Simulation summary

BeZnSe2 (P3m1), -1.5% uniaxial strain along [0001]
functional: DFT (r2SCAN)
directionally averaged lattice thermal conductivity κ_L at room temperature: 23.91 W/m-K
κ_lat ⊥ c at room temperature: 26.14 W/m-K
c-axis lattice thermal conductivity at room temperature: 19.45 W/m-K
average κ_L at room temperature (isotopically pure): 26.40 W/m-K

AuO4Sb (C2/c)
functional: DFT (r2SCAN)
remark: doubtful
directionally averaged lattice thermal conductivity κ_L at room temperature: 14.36 W/m-K
average κ_L at room temperature (isotopically pure): 14.39 W/m-K

α-SnS (Pnma), -1% biaxial strain in the (100) plane
functional: PET-OMAD-S (machine-learned potential)
remark: doubtful: it relaxed to a cell whose proportions differ from the given one's by over 8%
directionally averaged lattice thermal conductivity κ_L at room temperature: 1.921 W/m-K
average κ_L at room temperature (isotopically pure): 1.939 W/m-K
lab value: unstrained SnS (Pnma): thermal conductivity 2.42 W/(m K) (single crystal, 300 K, light flash and DSC)

InGaO3 (R3c), -0.75% biaxial strain in the (0001) plane
functional: PET-MAD-S 1.6 (machine-learned potential)
directionally averaged lattice thermal conductivity κ_L at room temperature: 12.65 W/m-K
κ_lat ⊥ c at room temperature: 12.38 W/m-K
c-axis lattice thermal conductivity at room temperature: 13.20 W/m-K
average κ_L at room temperature (isotopically pure): 12.70 W/m-K

Al2PSb (R3m)
functional: PET-MAD-S 1.6 (machine-learned potential)
directionally averaged lattice thermal conductivity κ_L at room temperature: 21.86 W/m-K
κ_lat ⊥ c at room temperature: 27.19 W/m-K
average κ_L at room temperature (isotopically pure): 22.06 W/m-K

InAlO3 (R3m), at 6 GPa
functional: PET-OMat-S (machine-learned potential)
directionally averaged lattice thermal conductivity κ_L at room temperature: 29.59 W/m-K
κ_lat ⊥ c at room temperature: 31.52 W/m-K
c-axis lattice thermal conductivity at room temperature: 25.73 W/m-K
average κ_L at room temperature (isotopically pure): 29.65 W/m-K

As2Li2MgZn (P-4m2), superlattice with a 2 + 2 repeat
functional: DFT (PBEsol)
directionally averaged lattice thermal conductivity κ_L at room temperature: 4.837 W/m-K
κ_lat ⊥ c at room temperature: 5.355 W/m-K
c-axis lattice thermal conductivity at room temperature: 3.801 W/m-K
average κ_L at room temperature (isotopically pure): 4.941 W/m-K

3C-CSi
functional: DFT (r2SCAN)
directionally averaged lattice thermal conductivity κ_L at room temperature: 479.4 W/m-K
average κ_L at room temperature (isotopically pure): 560.6 W/m-K
lab value: thermal conductivity 5 W/(cm K) (β (cubic, 3C))